Si (Ia-3) by spline MEAM (force field) -> cell volume per atom 17 Å^3/atom; vs experimental value: volume = 18.26 Å³/atom (diffraction)
Zr3S3SeTe2 (Cm, no. 8), +3% biaxial strain in the (001) plane by DFT-LDA -> calculated band gap 0.0 eV
Hf5TiSn2 (I4/mmm, no. 139) by DFT (PBEsol) -> E_f -0.3 eV per atom
VWSe2Te2 (P3m1, no. 156) by DFT (PBEsol) (remark: doubtful: it includes the strain energy of another functional's geometry) -> E_f -0.4 eV per atom
YSc2InN (P4/mmm, no. 123), +1.5% uniaxial strain along [110], other dimensions held by hybrid DFT (HSE06) -> calculated band gap 0.0 eV
TiWS3Se (P3m1, no. 156) by optB88-vdW -> cell volume per atom 20 Å^3/atom
Ca2ZnAl6 (C2/m, no. 12) by HISS -> density of states N(E) averaged over approximately EF ± 0.2 eV 0.296 states/eV per atom
paraelectric barium aluminate, +3% uniaxial strain along [0001] by hybrid DFT (HSE06) -> unit cell dimension a 5.176 Å, lattice parameter c 9.154 Å, crystallographic density Dx 3.992 g cm⁻³, average nearest-neighbour interatomic distance 1.923 Å, shortest bond length from O to its first coordination sphere 1.751 Å, longest O–X distance (X = first-shell neighbor) 1.772 Å; vs experimental value: unstrained BaAl2O4 (P63): density = 3.99 g/cm³; unstrained BaAl2O4 (P6322): a = 5.224, c = 8.795 Å
Ca2SiGeO6 (Fm-3m) by r2SCAN+D3(BJ) (remark: doubtful: the cell and its end members may not have kept one structure) -> ΔH_mix relative to CaSiO3 (Pm-3m) and CaGeO3 (Pm-3m) 1.313 meV/atom
InB4N5 (Imm2, no. 44) by PET-OMAD-S (machine-learned potential) -> bulk modulus B 297 GPa
Ba2PdO4 (Cmmm, no. 65) by SevenNet-l3i5 (machine-learned potential) -> Hill-averaged shear modulus GH 32.91 GPa, VRH-averaged elastic modulus E 85.72 GPa, Poisson's ratio (Voigt–Reuss–Hill average) 0.302, longitudinal sound speed in the polycrystalline material 4.719 km/s, shear sound speed (polycrystalline) 2.513 km/s, Debye temperature from elastic wave velocities 306.6 K
Ag7Cu (Fm-3m, no. 225), on the lattice of Pt7Cu by DFT (PBEsol) -> room-temperature resistivity 2 μΩ-cm
SrCaAlNbO6 (F-43m, no. 216) by MACE-MPA-0 (machine-learned potential) -> bulk modulus B 168 GPa
half-Heusler TiPtGe (F-43m, no. 216), -1% uniaxial strain along [001] by DFT (PBEsol) -> ΔE vs. the undeformed cell 0.716 meV/atom, axial stress under uniaxial loading (tensile positive) -1.192 GPa
Ti4TaWAl6 (C2/m, no. 12) by hybrid DFT (HSE06) -> bulk modulus B 142 GPa
Mg2Zn2STe3 (Pmm2, no. 25) by r2SCAN+D4+SOC -> cell volume per atom 28 Å^3/atom